DFT results

cubic Fe2 Mn1 Si1 (Fm-3m)
functional: PBEsol
magnetic moment: 0.75 μB/atom
lab value: saturation moment per atom = 0.4625 μB (2 K, spontaneous magnetization)

orthorhombic Br1 Cs2 I3 Pb1 (100) surface (Immm), 8.8 Å thick film
functional: PBEsol
ionization potential: 4.95 eV

cubic Ga1 Ge1 Pt1 (110) surface (F-43m), 6.3 Å thick film
functional: HSE12s+SOC
remark: doubtful: it includes the strain energy of another functional's geometry
surface energy: 1.11 J/m2

hexagonal Rh1 Si3 Y2 (P63/mmc), point defect Lu_Y (next to 12 Si), 1/8 substitution
functional: PET-OMAD-S (machine-learned potential)
substitution energy: 0.30 eV

Au5Ag2In6Sb2 (P1), Pb substituting for In (site 4 of 6), 1 in 12
functional: r²SCAN+SOC
remark: doubtful: it includes the strain energy of another functional's geometry
substitution energy: 0.56 eV

tetragonal Mg5 Pd4 Sn1 (P4/mmm)
functional: r²SCAN
density of states within about 0.4 eV of the Fermi level: 0.288 states/eV per atom

Co3Ni5 (P2/m)
functional: rev-vdW-DF2
magnetic moment: 0.99 μB/atom

monoclinic Pd2 Pt3 Te1 (C2/m)
functional: HSE06
formation energy: -0.21 eV/atom

trigonal Al3 Cu1 Hf3 Ir2 (P31m), point defect In_Ir, 1/6 substitution
functional: BEEF-vdW
density of states within about 0.4 eV of the Fermi level: 0.417 states/eV per atom

Ga2TeSe4 (I4/m)
functional: HSE06
shear modulus (Hill average): 18.35 GPa
Young's modulus (Hill average): 38.89 GPa
elastic constant C11: 40.68 GPa
elastic constant C12: -15.33 GPa
elastic constant C13: 6.14 GPa
elastic constant C33: 80.37 GPa

triclinic Hg1 S2 Sn1 (010) surface (P-1), 10.4 Å thick film
functional: LDA
density of states within about 0.2 eV of the Fermi level: 0.389 states/eV per atom

Ti6Sn2O (P-3m1), neutral Ti vacancy, 27-atom cell, from the pure elements
functional: LDA
remark: doubtful: it includes the strain energy of another functional's geometry
formation energy: 1.88 eV